First-principles data

[PBE+U] Eu2PtNi4B3 (P4/mbm): formation energy = -0.2 eV/atom
[PET-OMAD-S (machine-learned potential)] clausthalite (PbSe): shear modulus (Hill average) = 21.63 GPa, Young's modulus (Hill average) = 56.37 GPa, elastic constant C11 = 123.6 GPa, elastic constant C12 = 9.79 GPa, elastic constant C44 = 9.78 GPa, Poisson's ratio (Hill average) = 0.303; vs expt.: shear modulus = 25.9 GPa (clausthalite), Young's modulus = 65.2 GPa (300 K, ultrasonic pulse-echo), C11 = 117.8 GPa (cubic, single crystal, 298 K), C12 = 19.3 GPa (300 K), C44 = 15.9 GPa (300 K), Poisson's ratio = 0.291 (isotropic average of measured elastic constants)
[DFT (PBE)] MoVTe2 (P-3m1) (remark: doubtful): theoretical band gap = 0.0 eV
[DFT-LDA] ordered Ge0.9Si0.1 (I-4m2), +1.12% shear strain between [001] and [110]: mean distance to the nearest neighbour = 2.416 Å, shortest distance from Si to its first shell of neighbours = 2.394 Å, longest distance from Si to its first shell of neighbours = 2.403 Å
[DFT (PBEsol)] CaAl2ZrO6 (R32), at 4.5 GPa: lattice constant a = 5.176 Å, lattice constant c = 12.40 Å, density = 4.870 g/cm³, mean distance to the nearest neighbour = 1.920 Å, shortest distance from Al to its first shell of neighbours = 1.841 Å, longest distance from Al to its first shell of neighbours = 1.908 Å
[DFT (PBE)] galena (PbS) (Fm-3m) (remark: without LO-TO splitting): highest zone-center phonon frequency = 36 cm-1; vs expt.: highest zone-centre phonon = 65.04 cm⁻¹ (300 K, zone-centre TO phonon)
[rigid-ion Morse (force field)] MgZn3O4 (Pm), +0.75% biaxial strain in the (010) plane: volume = 12 Å³/atom
[rigid-ion Morse (force field)] ordered Ba0.5Ca0.5ZrO3 (P4/mmm): volume = 14 Å³/atom
[PBEsol+SOC] Heusler SnNi2Li, -2% biaxial strain in the (110) plane: density of states within about 0.2 eV of the Fermi level = 0.619 states/eV per atom, mean Fermi velocity = 5.210 10⁵ m/s
[SCAN] ordered Sc0.6Ga0.4N (R-3m): hole mass (harmonic mean over directions) = 0.653 m_e
[DFT (PBEsol)] CdHgTe2 (P-4m2), at 2 GPa (remark: doubtful: the gap is so narrow that the bands may be crossed or inverted): theoretical smallest direct gap = 0.062 eV
[RPBE] Co3Pd (Cmmm): mean Fermi velocity = 2.663 10⁵ m/s, spin polarisation near the Fermi level = -77.51 %, largest spin moment on one atom = 1.829 μB
[PBE+D3(BJ)] InGa3Se4 (P3m1): lattice constant a = 3.833 Å, lattice constant c = 16.19 Å, density = 5.159 g/cm³, mean distance to the nearest neighbour = 2.517 Å
[PBEsol+D3] AlGa2N3 (Cm): volume = 11 Å³/atom
[DFT (r2SCAN)] Sc2AlGaO6 (Cm), on the lattice of In2AlGaO6: theoretical band gap = 3.5 eV
[PBE+D2] α-MgCl2: lowest optical phonon at the zone centre (negative if imaginary) = 150.6 cm⁻¹
[revPBE+D3(BJ)] AgAuO (P4/mmm), at 2.5 GPa: volume = 16 Å³/atom
[DFT (PBE)] ordered Sn0.5Ge0.5Si2N4 (Pm), +3% biaxial strain in the (001) plane: theoretical band gap = 2.3 eV
[DFT (PBEsol)] NiCo (P2/m): lattice constant a = 4.254 Å, lattice constant b = 2.437 Å, lattice constant c = 8.110 Å, density = 9.428 g/cm³, mean distance to the nearest neighbour = 2.432 Å, β of the conventional cell = 99.71 °
[DFT (PBEsol)] MnCuO2 (C2/m): volume = 11 Å³/atom; vs expt.: volume = 11.38 Å³/atom (diffraction)
[DFT (PBEsol)] PdPtFe2 (Pmmm): net magnetic moment = 1.6 μB/atom
[DFT (r2SCAN)] Ni3MnCo2O8 (R-3m): largest spin moment on one atom = 3.010 μB
[DFT (PBE)] FeCoBaAs2 (I-4m2), -1% biaxial strain in the (001) plane: density of states within about 0.2 eV of the Fermi level = 0.562 states/eV per atom, energy relative to the unstrained cell = 2.058 meV/atom, mean in-plane stress, positive in tension = -1.505 GPa
[DFT (PBE)] Hf2SnBaO6 (Pmm2) (remark: doubtful): hole mass (harmonic mean over directions) = 2.344 m_e
[DFT (r2SCAN)] Al2Ga4P3As3 (P3m1), +0.5% uniaxial strain along [11-20]: lattice constant a = 3.923 Å, lattice constant c = 19.39 Å, density = 4.167 g/cm³, mean distance to the nearest neighbour = 2.398 Å, shortest distance from As to its first shell of neighbours = 2.422 Å, longest distance from As to its first shell of neighbours = 2.461 Å
[SCAN] VO2 (Fm-3m): net magnetic moment = 0.3 μB/atom
[DFT (PBEsol)] antifluorite K2O, +0.8% uniaxial strain along [111] (remark: without LO-TO splitting): highest zone-center phonon frequency = 208 cm-1
[DFT (r2SCAN)] Cd4AgRh (I4/mmm): theoretical band gap = 0.0 eV
[DFT (PBEsol)] Al8Cu3Co3Rh2 (Pmm2), +1.12% shear strain between [100] and [010]: net magnetic moment = 0.0 μB/atom
[DFT (PBE)] ordered Hf0.5Ti0.5N (P4/mmm): formation energy = -1.8 eV/atom
[MEAM (force field)] Mg2Li (P-3m1), +2.25% uniaxial strain along [11-20]: volume = 23 Å³/atom
[DFT (PBE)] 4H-SiC, +2% biaxial strain in the (11-20) plane: mean electron effective mass = 0.36 m_e; vs expt.: unstrained SiC (4H, P63mc): electron mass = 0.4 m_e (per valley with 3 valleys, used for Richardson constant on (0001))